{"formula": "KCu₃O₂", "sg": "R3̄m", "case": "constrained to the AgCu₃O₂ lattice", "xc": "hybrid DFT (HSE06)", "calculated smallest direct gap [eV]": 3.782}
{"formula": "zinc-blende ZnS", "sg": "F4̄3m", "xc": "DFT-PBEsol", "calculated smallest direct gap [eV]": 1.870, "observed": "band gap 3.54 eV (zincblende, 300 K, direct)"}
{"formula": "MoO₃", "case": "isolated sheet, under an in-plane biaxial strain of -1.5%", "xc": "hybrid DFT (HSE06)", "calculated smallest direct gap [eV]": 3.585}
{"formula": "hexagonal LiO", "case": "uniaxially strained by -0.5% along [112̄0]", "xc": "GW (G0W0@PBE)", "calculated smallest direct gap [eV]": 5.321, "observed": "unstrained LiO (P63/mmc): optical gap 3.0 eV (powder, 295 K, UV/Vis diffuse reflectance)"}
{"formula": "PdHgP₄", "sg": "Pc", "xc": "HSEsol", "calculated smallest direct gap [eV]": 1.150}
{"formula": "Cu3TaAs2I2", "sg": "Cmm2", "case": "+1.5% biaxial strain in the (010) plane, other dimensions held", "xc": "hybrid DFT (HSE06)", "calculated smallest direct gap [eV]": 1.616}
{"formula": "MgS", "sg": "P63mc", "xc": "DFT (r2SCAN)", "calculated smallest direct gap [eV]": 4.162}
{"formula": "WMoSe₃Te", "case": "isolated sheet, uniaxial ε = +1.5% along the shortest lattice translation", "xc": "HSE06@PBE", "calculated smallest direct gap [eV]": 1.868}
{"formula": "wurtzite AlAs", "sg": "P63mc", "case": "+3.6% biaxial strain in the (10-10) plane, other dimensions held", "xc": "GW (G0W0@PBE)", "calculated smallest direct gap [eV]": 1.870, "observed": "unstrained AlAs (zincblende, F-43m): smallest direct gap 3.14 eV (300 K, transmission)"}
{"formula": "ordered Zr₀.₅Hf₀.₅O₂", "sg": "P4/mmm", "xc": "HSEsol", "calculated smallest direct gap [eV]": 4.973}
{"formula": "Y2TaNbO8", "sg": "C222", "case": "at 6 GPa", "xc": "HSE06@PBE", "calculated smallest direct gap [eV]": 4.090}
{"formula": "ZnWO₄", "sg": "P2/c", "case": "(001) in-plane biaxial strain of -0.5%", "xc": "HSE06@PBE", "calculated smallest direct gap [eV]": 4.702}
{"formula": "Bi2Te2S", "sg": "R-3m", "xc": "rev-vdW-DF2", "remark": "doubtful: the gap is so narrow that the bands may be crossed or inverted", "calculated smallest direct gap [eV]": 0.100, "observed": "band gap 0.22 eV (polycrystal, from the Seebeck coefficient against temperature)"}
{"formula": "ordered W₀.₇₅Mo₀.₂₅O₃", "sg": "P4/mmm", "case": "(001) in-plane biaxial strain of +0.5%", "xc": "DFT-PBEsol", "calculated smallest direct gap [eV]": 0.241}
{"formula": "MgZn₂O₃", "sg": "P3m1", "xc": "HSE06@PBE", "calculated smallest direct gap [eV]": 2.965, "observed": "MgZn2O3 (alloy, P63mc): band gap 3.99 eV (film, optical transmission)"}
{"formula": "ordered In₀.₂₅Ga₀.₇₅S", "sg": "P3m1", "case": "constrained to the InGa₃Se₄ lattice", "xc": "PBE+D4", "calculated smallest direct gap [eV]": 0.693}
{"formula": "KNaLi₂Se₂", "sg": "P4mm", "case": "(001) in-plane biaxial strain of -2%", "xc": "PBE0@PBE", "calculated smallest direct gap [eV]": 3.716}
{"formula": "PbSeO3", "sg": "P21/m", "case": "+1% uniaxial strain along [100]", "xc": "r2SCAN+rVV10", "calculated smallest direct gap [eV]": 3.311, "observed": "unstrained PbSeO3 (P21/m): band gap 3.17 eV"}
{"formula": "ordered Ge₀.₂₅Si₀.₇₅O₂", "sg": "C2/m", "case": "(100) in-plane biaxial strain of +1%", "xc": "HSE06@PBE", "calculated smallest direct gap [eV]": 5.332}
{"formula": "cubic TiO₂", "sg": "Fm3̄m", "xc": "hybrid DFT (HSE06)", "calculated smallest direct gap [eV]": 3.331, "observed": "TiO2 (anatase, I41/amd): smallest direct gap 3.98 eV (experiment quoted from earlier work)"}
{"formula": "ScSnSbSe₄", "case": "isolated sheet", "xc": "DFT (r2SCAN)", "calculated smallest direct gap [eV]": 0.961}
{"formula": "Zr2GeSiO8", "sg": "C2", "xc": "DFT-PBEsol", "calculated smallest direct gap [eV]": 4.808}
{"formula": "ordered Si₀.₅Ge₀.₅", "sg": "R3̄m", "xc": "GW (G0W0@PBE)", "calculated smallest direct gap [eV]": 1.218}
{"formula": "In3GaTeSe3", "sg": "P3m1", "xc": "GW (G0W0@PBE)", "calculated smallest direct gap [eV]": 0.537}